Calculated properties

At the ωB97M-V/SMD//B3LYP-D4 with no outer waters and a literature proton hydration energy level, the aqueous equilibrium [Zn(C4H5O6)(H2O)4]⁺ + H2O ⇌ [Zn(C4H4O6)(H2O)5] + H⁺ (ligand, in any protonation state: L-tartrate) (remark: this method missed its lab check; the method's mean absolute error on like measurements is 4.1 log units) shows an acidity constant pK_a at 25 °C of 0.8 and a standard Gibbs free energy change for the reaction at 25 °C of 4.4 kJ mol⁻¹.
At the r2SCAN+rVV10 level, a parallel bilayer of CdI2-type ZnCl2 on H-MoTe2 with its upper layer shifted 5/6 of the cell's long diagonal from AbA AbC stacking (sites lettered from the bottom, anions in capitals, strained to a common lattice, AbA BcA is at 1/3) (remark: not checked against measurements) shows an energy with respect to AbA BcA stacking of 35.96 meV per unit cell, an interlayer distance between facing atomic planes of 3.756 angstrom and a potential step (top vacuum minus bottom vacuum) of 99.5 mV.
At the r2SCAN level, CsCl-type LuAu shows a lattice parameter a of 3.503 angstrom. Measurements on LuAu (Pm-3m) find a = 3.495 Å (diffraction).
According to transition-state theory on r2SCAN+rVV10 (no better than guessing on published processes), the initial uptake of HfCl4 after the inhibitor diethyl disulfide (100 Pa; a full layer wherever it stays) on bare Ru(0001) vs. a-HfO2 (6.7 OH/nm²) (p_precursor = 10 Pa) (remark: this method missed its lab check on sticking probabilities; first steps on ideal surfaces, not a film's selectivity; one patch of a glass that a learned potential made; the limits are for a further step that takes 1 s or no time; this approach missed its lab check on selectivity; uptake on HfO2 may be too high; uptake on Ru(0001) is rough) has a lower limit of log10 of the uptake-rate ratio Ru(0001)/HfO2 at 250 °C of -7.8, a lower limit of log10 of the uptake-rate ratio Ru(0001)/HfO2 at 350 °C of -9.2, a log10(uptake rate on Ru(0001) / uptake rate on HfO2) at 250 °C, upper limit of -6.7 and a log10(uptake rate on Ru(0001) / uptake rate on HfO2) at 350 °C, upper limit of -6.3.
According to HSE06 on r2SCAN+rVV10 geometries, polar orthorhombic Pca2₁ ZrO2 with Y on an Zr site paired with a vacant O site at the 180° domain wall on (010) (with tetragonal displacements continuing across the wall and no slip of the polar layers, defect associate of charge +1 occupying (0, 0, 0) and (-0.25, -0.25, 0.25) in reduced coordinates of the nonpolar parent, 3-fold coordinated oxygen site, 54 Å² of wall per associate) (remark: not checked against measurements; the wall slides freely from some places; uncorrected for its images' field, which can attract the wall) has a defect–domain-wall binding energy (positive = attractive) of 0.971 eV.
According to optB88-vdW//rev-vdW-DF2, an adlayer of NbCp on Si-terminated NbSi2(10-12) (1.53 nm² cell) (remark: not checked against measurements) has an integral formation energy per adsorbate at 0.7 nm⁻², Nb(s)/CH4(g)/H2(g) references of 3.32 eV and an integral formation energy per adsorbate at 1.3 nm⁻², Nb(s)/CH4(g)/H2(g) references of 3.37 eV.
At the HSE06-D3(BJ)//r2SCAN+rVV10 with a CCSD(T) cluster correction level, the etch step (*N)2(*NH)SiCl + H2O(g) → (*N)2SiCl(OH)···*NH2 (H2O adding across the Si-N back bond (to *NH)) on (0001) face of beta-Si3N4 carrying 6.0 NH2 and 6.0 NH groups per square nanometer (simulation box with 1.50 nm² in-plane area) (remark: r2SCAN+rVV10 missed its lab check on barriers; other bonds change too; the product isn't quite the equation's) shows a reverse barrier of 2.59 eV.
At the HSE06 level, interstitial P in Pb2ZrTiO6 (R3m) (remark: a lower state may be missing; the guest may have taken a host atom's site; the host's gap is unsure; this method missed its lab check) shows an E(+3/−3) - E_VBM of 2.94 eV and an E_CBM - E(+3/−3) of 0.99 eV.
According to r2SCAN+rVV10, interstitial K in zinc-blende InAs (F-43m) has a nearest-neighbour K–In distance, charge state +1 of 2.91 angstrom.
At the TASK level, an O vacancy near the interface of Al2O3 on Al0.25Ga0.75N(0001) (3.9 Å into the amorphous Al2O3 from interface 2, the N face, (000-1), of Al0.25Ga0.75N against Al2O3, at a site bonded to 4 Al) (remark: one site in one model; a metastable level in HSE06; the glass itself may hold the carrier; the same calculation in HSE06 missed its lab check) shows a +1/0 CTL relative to the Al0.25Ga0.75N VBM of 2.96 eV.
According to r2SCAN+rVV10, polar orthorhombic (Pca21) Hf0.5Zr0.5O2 with Eu on 18.8% of the cation sites and compensating vacancies on 4.69% of the O sites (stress-free, one quasi-random Hf13Zr13Eu6O61 cell, single domain, axis 1 the long one and 3 along the polarization as counted from fluorite) (remark: not checked against measurements; the polar phase is strongly distorted; a more distorted form of the stress-free polar phase is lower) has an e33 piezoelectric coefficient of -0.52 C/m², an e31 piezoelectric coefficient of 0.61 C/m², an e32 piezoelectric coefficient of -0.41 C/m², an e15 piezoelectric coefficient of 0.11 C/m² and an e24 piezoelectric coefficient of 0.64 C/m².
According to transition-state theory on r2SCAN+rVV10 (no better than guessing on published processes), the initial uptake of tetrakis(dimethylamido)hafnium after the inhibitor butylphosphonic acid (100 Pa; a layer with a one-molecule gap in each cell wherever it stays) on bare Cu(111) vs. a-SiO2 (4.1 OH/nm²) (p_precursor = 10 Pa) (remark: this method missed its lab check on sticking probabilities; first steps on ideal surfaces, not a film's selectivity; one patch of a glass that a learned potential made; the slab has a lower form; this approach missed its lab check on selectivity; uptake on Cu(111) may be too low; uptake on SiO2 may be too high) has a lg of the substrate-to-substrate uptake rate ratio, Cu(111) divided by SiO2, T = 150 °C of -17.4, a lg of the substrate-to-substrate uptake rate ratio, Cu(111) divided by SiO2, T = 250 °C of -15.9 and a lg of the substrate-to-substrate uptake rate ratio, Cu(111) divided by SiO2, T = 350 °C of -14.8.